First-principles data

Formula & Symmetry & Case & expt. & Theory & Remark & Result \\
\hline
Ca1 Mg1 O2 S2 Zn2 & No. 156 & 1/1 SL & - & SevenNet-0 (machine-learned potential) & - & shear modulus (VRH average) 34.03 GPa; Young's modulus (Voigt–Reuss–Hill average) 89.40 GPa; frequency of the highest optical mode at Γ in the computed cell 555.4 cm^-1; Poisson's ratio (Hill) 0.313; longitudinal sound velocity v$_{l}$ (polycrystalline) 5.841 km s⁻¹; v$_{t}$ (polycrystal) 3.045 km s⁻¹ \\
Cu5 Ti1 & No. 65 & - & - & MACE-MPA-0 (machine-learned potential) & - & shear modulus (VRH average) 42.10 GPa; Young's modulus (Voigt–Reuss–Hill average) 113.8 GPa; frequency of the highest optical mode at Γ in the computed cell 236.0 cm^-1; Poisson's ratio (Hill) 0.351; longitudinal sound velocity v$_{l}$ (polycrystalline) 4.832 km s⁻¹; v$_{t}$ (polycrystal) 2.313 km s⁻¹ \\
C1 Ga1 Zr2 & No. 160 & - & - & SevenNet-0 (machine-learned potential) & - & shear modulus (VRH average) 37.36 GPa; Young's modulus (Voigt–Reuss–Hill average) 101.3 GPa; elastic stiffness constant C$_{11}$ 171.5 GPa; elastic stiffness constant C$_{12}$ 79.68 GPa; elastic stiffness constant C$_{13}$ 96.62 GPa; elastic stiffness constant C$_{33}$ 168.9 GPa \\
Ir2 Ni1 Pt1 & No. 119 & - & - & PET-OMat-S (machine-learned potential) & - & shear modulus (VRH average) 122.8 GPa; Young's modulus (Voigt–Reuss–Hill average) 320.1 GPa; elastic stiffness constant C$_{11}$ 389.6 GPa; elastic stiffness constant C$_{12}$ 220.1 GPa; elastic stiffness constant C$_{13}$ 198.5 GPa; elastic stiffness constant C$_{33}$ 423.4 GPa \\
S4 Sn1 Ti1 & No. 17 & 2/2 SL & - & PET-OMat-S (machine-learned potential) & - & shear modulus (VRH average) 7.10 GPa; Young's modulus (Voigt–Reuss–Hill average) 17.31 GPa; Poisson's ratio (Hill) 0.220; longitudinal sound velocity v$_{l}$ (polycrystalline) 2.639 km s⁻¹; v$_{t}$ (polycrystal) 1.582 km s⁻¹; Debye temperature from elastic constants 170.0 K \\
PdPtSi & P63mc & - & - & PET-OMat-S (machine-learned potential) & - & shear modulus (VRH average) 60.43 GPa; Young's modulus (Voigt–Reuss–Hill average) 161.2 GPa; elastic stiffness constant C$_{11}$ 271.0 GPa; elastic stiffness constant C$_{12}$ 150.0 GPa; elastic stiffness constant C$_{13}$ 130.1 GPa; elastic stiffness constant C$_{33}$ 163.8 GPa \\
Ge1 O4 Si1 V2 & No. 166 & 1/1 SL & - & PET-OMat-S (machine-learned potential) & doubtful: it relaxed to a cell whose proportions differ from the given one's by over 8% & shear modulus (VRH average) 44.39 GPa; Young's modulus (Voigt–Reuss–Hill average) 119.1 GPa; elastic stiffness constant C$_{11}$ 165.7 GPa; elastic stiffness constant C$_{12}$ 104.6 GPa; elastic stiffness constant C$_{13}$ 73.85 GPa; elastic stiffness constant C$_{33}$ 309.2 GPa \\
Nb2 Pd3 Pt3 & No. 47 & 1/1 SL & - & MACE-MPA-0 (machine-learned potential) & - & shear modulus (VRH average) 102.9 GPa; Young's modulus (Voigt–Reuss–Hill average) 269.4 GPa; Poisson's ratio (Hill) 0.309; longitudinal sound velocity v$_{l}$ (polycrystalline) 5.109 km s⁻¹; v$_{t}$ (polycrystal) 2.685 km s⁻¹; Debye temperature from elastic constants 355.8 K \\
Y2Pt4PbGe & P-6m2 & 2 + 2 superlattice & - & PET-OMat-S (machine-learned potential) & - & shear modulus (VRH average) 31.17 GPa; Young's modulus (Voigt–Reuss–Hill average) 85.93 GPa; Poisson's ratio (Hill) 0.378; longitudinal sound velocity v$_{l}$ (polycrystalline) 3.549 km s⁻¹; v$_{t}$ (polycrystal) 1.570 km s⁻¹; Debye temperature from elastic constants 193.3 K \\
Mn4Fe2Pb3Ge3 & Pmma & 2 + 2 superlattice & - & PET-OMat-S (machine-learned potential) & - & shear modulus (VRH average) 54.85 GPa; Young's modulus (Voigt–Reuss–Hill average) 139.4 GPa; Poisson's ratio (Hill) 0.271; longitudinal sound velocity v$_{l}$ (polycrystalline) 4.330 km s⁻¹; v$_{t}$ (polycrystal) 2.427 km s⁻¹; Debye temperature from elastic constants 310.3 K \\
Ag1 Co1 Cu4 & No. 38 & 1/1 SL & - & EAM (force field) & - & shear modulus (VRH average) 26.52 GPa; Young's modulus (Voigt–Reuss–Hill average) 74.16 GPa; frequency of the highest optical mode at Γ in the computed cell 246.0 cm^-1; Poisson's ratio (Hill) 0.399; longitudinal sound velocity v$_{l}$ (polycrystalline) 4.166 km s⁻¹; v$_{t}$ (polycrystal) 1.711 km s⁻¹ \\
Lu1 N4 Ta2 Y1 & No. 164 & 1/1 SL & - & MACE-MPA-0 (machine-learned potential) & - & shear modulus (VRH average) 174.0 GPa; Young's modulus (Voigt–Reuss–Hill average) 435.6 GPa; frequency of the highest optical mode at Γ in the computed cell 641.7 cm^-1; Poisson's ratio (Hill) 0.252; longitudinal sound velocity v$_{l}$ (polycrystalline) 6.598 km s⁻¹; v$_{t}$ (polycrystal) 3.800 km s⁻¹ \\
Ag2 Lu1 Te4 Y1 & No. 164 & 1/1 SL & - & PET-OMat-S (machine-learned potential) & - & shear modulus (VRH average) 14.76 GPa; Young's modulus (Voigt–Reuss–Hill average) 39.96 GPa; elastic stiffness constant C$_{11}$ 71.14 GPa; elastic stiffness constant C$_{12}$ 30.50 GPa; elastic stiffness constant C$_{13}$ 33.54 GPa; elastic stiffness constant C$_{33}$ 72.98 GPa \\
Ga1 Ni2 Si1 Sr1 & No. 129 & - & - & SevenNet-0 (machine-learned potential) & - & shear modulus (VRH average) 24.25 GPa; Young's modulus (Voigt–Reuss–Hill average) 66.29 GPa; elastic stiffness constant C$_{11}$ 123.9 GPa; elastic stiffness constant C$_{12}$ 56.45 GPa; elastic stiffness constant C$_{13}$ 70.38 GPa; elastic stiffness constant C$_{33}$ 103.2 GPa \\
Lu1 Ni2 Sb1 & No. 194 & - & - & PET-OMat-S (machine-learned potential) & - & shear modulus (VRH average) 50.92 GPa; Young's modulus (Voigt–Reuss–Hill average) 133.3 GPa; elastic stiffness constant C$_{11}$ 204.2 GPa; elastic stiffness constant C$_{12}$ 107.8 GPa; elastic stiffness constant C$_{13}$ 79.87 GPa; elastic stiffness constant C$_{33}$ 137.3 GPa \\
Zr2Ti2Ag & Cmmm & 1 + 1 superlattice & - & MACE-MPA-0 (machine-learned potential) & - & shear modulus (VRH average) 32.07 GPa; Young's modulus (Voigt–Reuss–Hill average) 86.87 GPa; Poisson's ratio (Hill) 0.354; longitudinal sound velocity v$_{l}$ (polycrystalline) 4.674 km s⁻¹; v$_{t}$ (polycrystal) 2.220 km s⁻¹; Debye temperature from elastic constants 275.3 K \\
Cu6TiIn & Pmm2 & 1 + 1 superlattice & - & PET-OMAD-S (machine-learned potential) & - & shear modulus (VRH average) 39.27 GPa; Young's modulus (Voigt–Reuss–Hill average) 107.2 GPa; frequency of the highest optical mode at Γ in the computed cell 257.3 cm^-1; Poisson's ratio (Hill) 0.364; longitudinal sound velocity v$_{l}$ (polycrystalline) 4.609 km s⁻¹; v$_{t}$ (polycrystal) 2.129 km s⁻¹ \\
Fe1 Ni2 Pd1 & No. 123 & - & - & MACE-MPA-0 (machine-learned potential) & - & shear modulus (VRH average) 90.37 GPa; Young's modulus (Voigt–Reuss–Hill average) 233.3 GPa; elastic stiffness constant C$_{11}$ 253.5 GPa; elastic stiffness constant C$_{12}$ 140.2 GPa; elastic stiffness constant C$_{13}$ 149.8 GPa; elastic stiffness constant C$_{33}$ 294.4 GPa \\
Fe2NiGa & F-43m & - & - & PET-OMat-S (machine-learned potential) & - & shear modulus (VRH average) 74.26 GPa; Young's modulus (Voigt–Reuss–Hill average) 193.8 GPa; elastic stiffness constant C$_{11}$ 208.3 GPa; elastic stiffness constant C$_{12}$ 143.8 GPa; elastic stiffness constant C$_{44}$ 128.3 GPa; Poisson's ratio (Hill) 0.305 \\
WZ GaAs & - & - & GaAs (F-43m): shear modulus 46.6 GPa, Young's modulus 116 GPa & LDA & - & shear modulus (VRH average) 43.75 GPa; Young's modulus (Voigt–Reuss–Hill average) 110.1 GPa; elastic stiffness constant C$_{11}$ 140.6 GPa; elastic stiffness constant C$_{12}$ 50.91 GPa; elastic stiffness constant C$_{13}$ 34.43 GPa; elastic stiffness constant C$_{33}$ 163.7 GPa \\
HfZrSiGeSe8 & P2 & 2 + 2 superlattice & - & PET-OMAD-S (machine-learned potential) & - & shear modulus (VRH average) 18.37 GPa; Young's modulus (Voigt–Reuss–Hill average) 51.32 GPa; Poisson's ratio (Hill) 0.397; longitudinal sound velocity v$_{l}$ (polycrystalline) 4.118 km s⁻¹; v$_{t}$ (polycrystal) 1.702 km s⁻¹; Debye temperature from elastic constants 205.0 K \\
Co3 Fe3 Ni2 & No. 10 & 1/1 SL & - & PET-OMat-S (machine-learned potential) & - & shear modulus (VRH average) 64.10 GPa; Young's modulus (Voigt–Reuss–Hill average) 170.7 GPa; Poisson's ratio (Hill) 0.332; longitudinal sound velocity v$_{l}$ (polycrystalline) 5.443 km s⁻¹; v$_{t}$ (polycrystal) 2.732 km s⁻¹; Debye temperature from elastic constants 408.2 K \\
Au1 Cd1 Sc2 & No. 123 & - & - & SevenNet-l3i5 (machine-learned potential) & - & shear modulus (VRH average) 21.08 GPa; Young's modulus (Voigt–Reuss–Hill average) 57.78 GPa; elastic stiffness constant C$_{11}$ 98.09 GPa; elastic stiffness constant C$_{12}$ 67.72 GPa; elastic stiffness constant C$_{13}$ 65.48 GPa; elastic stiffness constant C$_{33}$ 81.21 GPa \\
Mn1 O2 S2 Sr2 Zn1 & No. 156 & - & - & PET-OMat-S (machine-learned potential) & - & shear modulus (VRH average) 27.47 GPa; Young's modulus (Voigt–Reuss–Hill average) 71.49 GPa; elastic stiffness constant C$_{11}$ 99.85 GPa; elastic stiffness constant C$_{12}$ 44.45 GPa; elastic stiffness constant C$_{13}$ 42.84 GPa; elastic stiffness constant C$_{33}$ 82.62 GPa \\
TaPdPtNi & P4/mmm & 2 + 2 superlattice & - & EAM (force field) & doubtful: it relaxed to a cell whose proportions differ from the given one's by over 8% & shear modulus (VRH average) 42.58 GPa; Young's modulus (Voigt–Reuss–Hill average) 119.6 GPa; Poisson's ratio (Hill) 0.405 \\
Ga1 N1 & - & - & shear modulus 118 GPa, Young's modulus 295 GPa (nanoindentation), C11 390 GPa (wurtzite), C12 141 GPa (wurtzite, 300 K), C13 106 GPa (wurtzite), C33 398 GPa (single crystal, 300 K) & r²SCAN & - & shear modulus (VRH average) 112.3 GPa; Young's modulus (Voigt–Reuss–Hill average) 282.4 GPa; elastic stiffness constant C$_{11}$ 355.2 GPa; elastic stiffness constant C$_{12}$ 133.3 GPa; elastic stiffness constant C$_{13}$ 92.15 GPa; elastic stiffness constant C$_{33}$ 399.9 GPa \\
Ti2Al3Pt3 & R-3m & 1 + 1 superlattice & - & PET-OMat-S (machine-learned potential) & - & shear modulus (VRH average) 72.02 GPa; Young's modulus (Voigt–Reuss–Hill average) 188.0 GPa; Poisson's ratio (Hill) 0.305; longitudinal sound velocity v$_{l}$ (polycrystalline) 4.999 km s⁻¹; v$_{t}$ (polycrystal) 2.648 km s⁻¹; Debye temperature from elastic constants 354.2 K \\
ordered Fe$_{3}$Al$_{0.5}$Ga$_{0.5}$ & No. 59 & 2/2 SL & - & PET-OMat-S (machine-learned potential) & - & shear modulus (VRH average) 43.01 GPa; Young's modulus (Voigt–Reuss–Hill average) 115.0 GPa; Poisson's ratio (Hill) 0.338; longitudinal sound velocity v$_{l}$ (polycrystalline) 4.807 km s⁻¹; v$_{t}$ (polycrystal) 2.381 km s⁻¹; Debye temperature from elastic constants 349.4 K \\
Co1 Hf2 Ir1 Ni2 Si6 & No. 160 & 1/1 SL & - & PET-OMat-S (machine-learned potential) & - & shear modulus (VRH average) 43.13 GPa; Young's modulus (Voigt–Reuss–Hill average) 118.4 GPa; elastic stiffness constant C$_{11}$ 231.5 GPa; elastic stiffness constant C$_{12}$ 109.4 GPa; elastic stiffness constant C$_{13}$ 116.7 GPa; elastic stiffness constant C$_{33}$ 243.2 GPa \\
VCuIn & P4/nmm & - & - & PET-OMat-S (machine-learned potential) & - & shear modulus (VRH average) 55.81 GPa; Young's modulus (Voigt–Reuss–Hill average) 144.0 GPa; elastic stiffness constant C$_{11}$ 165.8 GPa; elastic stiffness constant C$_{12}$ 102.7 GPa; elastic stiffness constant C$_{13}$ 81.47 GPa; elastic stiffness constant C$_{33}$ 168.1 GPa \\
Mn1 Ni5 & No. 38 & - & - & MACE-MPA-0 (machine-learned potential) & - & shear modulus (VRH average) 72.54 GPa; Young's modulus (Voigt–Reuss–Hill average) 189.3 GPa; frequency of the highest optical mode at Γ in the computed cell 261.7 cm^-1; Poisson's ratio (Hill) 0.305; longitudinal sound velocity v$_{l}$ (polycrystalline) 5.476 km s⁻¹; v$_{t}$ (polycrystal) 2.902 km s⁻¹ \\
CrHfCN & I-4m2 & 1 + 1 superlattice & - & GGA-PBEsol & - & shear modulus (VRH average) 166.4 GPa; Young's modulus (Voigt–Reuss–Hill average) 406.0 GPa; frequency of the highest optical mode at Γ in the computed cell 683.4 cm^-1; Poisson's ratio (Hill) 0.220; longitudinal sound velocity v$_{l}$ (polycrystalline) 6.706 km s⁻¹; v$_{t}$ (polycrystal) 4.019 km s⁻¹ \\